formula  symmetry  case  functional  remark  net magnetic moment μ [Bohr magnetons per atom]  lab value
HfZr2Co3  P-3m1  (10-10) surface, 7.7 Å film  r2SCAN  doubtful  0.36  -
Mn2Co4Ga2C  -  thin (101)-oriented layer, about 8 Å thick (on the ordered crystal's own axes)  HSE06  -  1.33  -
Pt4Ni  I4/m  (110) surface, 12.9 Å film  BEEF-vdW  -  0.35  -
Ni3Fe  #194  -  HSE06  doubtful: the run may have ended in a false, metastable or unconverged electronic or spin state  1.36  Fe0.25Ni0.75 (Pm-3m): saturation moment per atom = 1.22 μB (single crystal, 300 K, atomically ordered, volume magnetization)
Fe2AlB2 MAB phase  -  -  MVS  -  0.65  net moment = 0.48 μB/atom (at 2 K, by magnetometry, on a single crystal)
SrFeO6I(11-20)  #149  5.2 Å film  HSE06  not the ground state; doubtful: two programs disagree under PBEsol  0.33  -
CoPt2Ni  #139  -  HSE06  doubtful: the cells may be in different spin or electronic states, so their differences needn't come from the stated change  1.04  -
HfCoNiIn(110)  #216  8.7 Å film  AM05  -  0.00  -
MnCo2Zn  #225  -  r2SCAN  -  1.48  -
FePd3Cu(100)  #63  5.8 Å film  LDA  -  0.85  -
MnSbS2Cl(010)  #62  5.7 Å film  r²SCAN+rVV10  not the ground state  1.00  -
Ba3SrV2O8  #38  -  vdW-DF  doubtful: the result may owe much to the strain of another method's geometry  0.13  -
LaVNiP2  I-4m2  (100) surface, 3.8 Å film  PBEsol  -  0.40  -
IrRhCo10Ni2  #6  -  PBEsol  -  1.31  -
FePd2Zn  -  thin (110)-oriented layer, about 8 Å thick  HSE06  -  0.92  -
LaSm3N4  #221  -  HISS  -  1.88  -
BaSrRu2O6  #121  -  r2SCAN  -  0.41  -
VSnS2Se2  #10  nanosheet, 1 layer  rev-vdW-DF2  -  0.15  -
Ti3Au4Al  I4/mmm  (100) surface, 4.4 Å film  PBEsol  -  0.36  -
NiCu  P63/mmc  (10-10) surface, 8.6 Å film  r2SCAN  -  0.22  -
Sm2BiO2  #139  -  BEEF-vdW  -  2.06  -
Pt2CoPdNi12  #42  -  r2SCAN  -  0.75  -
MnFe2Ge  #216  -  PBEsol+SOC  -  0.78  MnFe2Ge (hexagonal DO19, P63/mmc): saturation moment per atom = 1.212 μB (5 K, vibrating sample magnetometry)
Fe2Co3Ni2  -  thin (100)-oriented layer, about 8 Å thick (on the ordered crystal's own axes)  PBEsol  -  1.71  -